Calculated properties

* KLuO2 (P63/mmc): optPBE-vdW (remark: without LO-TO splitting) highest-frequency Γ mode without LO–TO splitting 493 cm-1
* iron(II) telluride (P63/mmc): optB86b-vdW volume per atom 18.0 Å^3/atom [observed: volume = 17.67 Å³/atom (diffraction)]
* BaCa3Te4 (P4/mmm): MVS CBM effective mass 0.38 mₑ
* Li3Ti3Ir3Sn2Si (Imm2): r2SCAN+D3(BJ)-ATM static k value 29.5
* GaAl3As3Sb (R3m): DFT (PBEsol) elastic modulus C33 128.8 GPa, elastic modulus C44 32.79 GPa, maximum zone-centre vibrational frequency of the computational cell 367.5 cm-1, Poisson's ratio (Voigt–Reuss–Hill average) 0.264, hardness (Vickers, empirical estimate) 5.551 GPa, isotropic aggregate VP 5.196 km/s
* ordered Sc0.75Al0.25N (Pm-3m): MACE-MPA-0 (machine-learned potential) volume per atom 10.9 Å^3/atom
* AlGaN2 (P4/mmm): HSE06+BSE RI at 589 nm (incl. excitons) 2.440
* SnSb2Te4 (R-3m), +2.4% (0001) biaxial strain: BEEF-vdW volume per atom 35.4 Å^3/atom [observed: unstrained SnSb2Te4 (R-3m): volume = 31.94 Å³/atom (diffraction)]
* NiBiTe (P3m1): PBEsol+DMFT largest long-lived d-shell local moment in the paramagnetic state 0.043 μ_B, highest instantaneous on-site magnetic moment of the d electrons 0.970 μ_B, quasiparticle mass enhancement 1.109
* Mg2BeCd3Te6 (P3m1): r2SCAN meta-GGA heat of formation -0.66 eV atom⁻¹
* RbAgI2O6 (Pm), lattice fixed to that of RbKI2O6: DFT (PBEsol) calculated band gap 2.05 eV
* Pd2In3 (P-3m1), -0.8% (0001) biaxial strain: HSE06 hybrid DFT volume per atom 19.8 Å^3/atom
* Ti2CN4 (P-3m1): HSE06 hybrid DFT CBM effective mass 0.99 mₑ
* bismuth arsenate (Pbcn): PET-OMat-S (machine-learned potential) (remark: without LO-TO splitting) highest-frequency Γ mode without LO–TO splitting 778 cm-1
* calcium metavanadate (C2/m), ε_[001] = -1%, uniaxial: DFT (PBEsol) static k value 11.0 [observed: unstrained CaV2O6 (C2/m): static permittivity = 10.2 (ceramic, microwave frequency)]
* ZnAgGaTe3 (Cm): DD-RSH-CAM calculated direct band gap 1.084 eV